Simulation summary

Within HSE12, the orthorhombic CsYbI3(100) surface (space group Pnma, No. 62) (thickness t = 8.6 Å) (remark: 4f levels left out) is found to have a calculated direct band gap of 4.920 eV.
Within rVV10, a neutral S vacancy defect (next to 3 Sb) in rhombohedral CrSb3S8 (space group R-3m, No. 166) (supercell of 24 atoms) is found to have a mean outward NN displacement Δr around the defect of -0.100 Å and a largest displacement of a host atom of 0.224 Å.
A neutral Ta self-interstitial in trigonal TiHfTaSe6 (space group P3m1, No. 156) (36-atom supercell, referenced to the pure elements) was studied in DFT-r2SCAN (remark: doubtful: it includes the strain energy of another functional's geometry), where its formation energy E_f equals -0.6 eV.
Within DFT-r2SCAN, triclinic ordered SrPt4Sb0.5P5.5 (space group P1, No. 1) is found to have a volume of 18 Å^3/atom.
A neutral O vacancy defect (2-fold site) in hexagonal KLiSO4 (space group P63, No. 173) (42-atom supercell, referenced to the pure elements) was studied in SCAN+rVV10 (remark: doubtful: it includes the strain energy of another functional's geometry), where its formation energy E_f equals 3.5 eV.
the rhombohedral HfZr2NbN4(11-20) surface (space group R3m, No. 160) (thickness t = 4.8 Å) was studied in DFT-r2SCAN, where its average nearest-neighbor distance ⟨d_NN⟩ equals 2.117 Å, its slab thickness between the outermost nuclei equals 3.166 Å and its closest atom–atom distance equals 1.969 Å.
the alpha-Po(311) surface (thickness t = 8.0 Å) was studied in PBEsol+SOC, where its density of electronic states g(E) within roughly 0.2 eV on either side of the Fermi level equals 0.550 states/eV per atom.
A neutral Rh vacancy in LaHfRh2 (space group P4/mmm) (32-atom cell) was studied in r2SCAN+D3(BJ)-ATM, where its density of electronic states g(E) within roughly 0.4 eV on either side of the Fermi level equals 0.758 states/eV per atom.
Within DFT-HSE06, C substituting for Ge in GeSe2 (space group I-42d) (1 in 10) is found to have a calculated largest gap near E_F of 2.565 eV and a calculated energy separation between the highest filled and lowest empty states of 2.565 eV. In the lab, undoped GeSe2 (amorphous) shows an optical gap of 2.1 eV (298 K).
Within MS-PBEl, hexagonal CaNi4B (space group P6/mmm, No. 191) is found to have a density of electronic states g(E) within roughly 0.4 eV on either side of the Fermi level of 0.943 states/eV per atom.
Within PET-OMat-S (machine-learned potential), rhombohedral Cr4AgZnTe2Se6 (space group R3m, No. 160) is found to have a volume of 23 Å^3/atom.
Within DFT-PBEsol, monoclinic ordered Mg0.4Zn0.4Cd0.2Se0.8Te0.2 (space group Cm, No. 8) is found to have a calculated electronic band gap of 0.5 eV.
Within r2SCAN+D3(BJ), a sheet of ZrSe2 (space group P-6m2) (1 layer) is found to have an ionization potential (IP) of 6.6 eV. As measured, ZrSe2 (P-3m1) has an ionisation energy of 6.12 eV (single crystal, (001) face, photoemission).
As14Au2Te19 (space group P1) (middle pair) was studied in r2SCAN+rVV10 (remark: doubtful: the cells may differ in a second way, such as a distortion that only some of them made, so their differences needn't come from the stated change), where its binding energy E_b of the defect pair (negative for attraction) equals -0.433 eV.
the tetragonal Co4Cu(110) surface (space group I4/m, No. 87) (thickness t = 11.7 Å) was studied in DFT-r2SCAN, where its work function equals 4.3 eV.
Within r2SCAN+D3(BJ), a sheet of orthorhombic ZrSnS3Se (space group Pmn21, No. 31) (thickness of 3 layers) is found to have an energy of cleavage of 0.3 J m-2.
Within GW (G₀W₀@r2SCAN), a W-on-Ca substitution in alpha-CaF2 (1-in-8 replacement) is found to have a calculated largest gap near E_F of 4.684 eV and a calculated energy separation between the highest filled and lowest empty states of 3.258 eV. When undoped CaF2 (Fm-3m) is measured, the band gap is 11.6 eV.
A W-on-Si substitution (site 4 of 8) in 24R-SiC (x_W = 4.17%) was studied in HISS, where its calculated largest gap near E_F equals 1.036 eV, its calculated energy separation between the highest filled and lowest empty states equals 1.010 eV, its net spin magnetisation per cell equals 2 Bohr magnetons and its maximum site-projected spin moment equals 1.005 Bohr magnetons. Experimentally, undoped SiC (24R, R3m) has a band gap of 2.73 eV.
the orthorhombic Cs2Se(010) surface (space group Fdd2, No. 43) (thickness t = 19.2 Å) was studied in DFT-PBEsol, where its electron affinity equals 0.9 eV.
The (11-20) surface of In4P3As (space group P3m1) (10.5 Å film) was studied in DFT-HSE06, where its electron affinity equals 3.8 eV.
A neutral Ge vacancy in SnGeO4 (space group C2/m) (36-atom cell, from the pure elements) was studied in SevenNet-l3i5 (machine-learned potential), where its formation energy E_f equals 10.2 eV.
A neutral Ni vacancy defect (site 2 of 2) in tetragonal Ni4Cu3 (space group I4/mmm, No. 139) (supercell of 35 atoms, under copper-rich conditions) was studied in PET-OMat-S (machine-learned potential), where its formation energy E_f equals 1.4 eV.
A Cd-on-Zn substitution in orthorhombic MgZnSn (space group Cmc21, No. 36) (1-in-8 replacement) was studied in DFT-PBEsol, where its density of electronic states g(E) within roughly 0.4 eV on either side of the Fermi level equals 0.264 states/eV per atom.
the orthorhombic AgNO3(001) surface (space group P21212, No. 18) (thickness t = 15.3 Å) was studied in HSEsol, where its ionization potential (IP) equals 7.7 eV.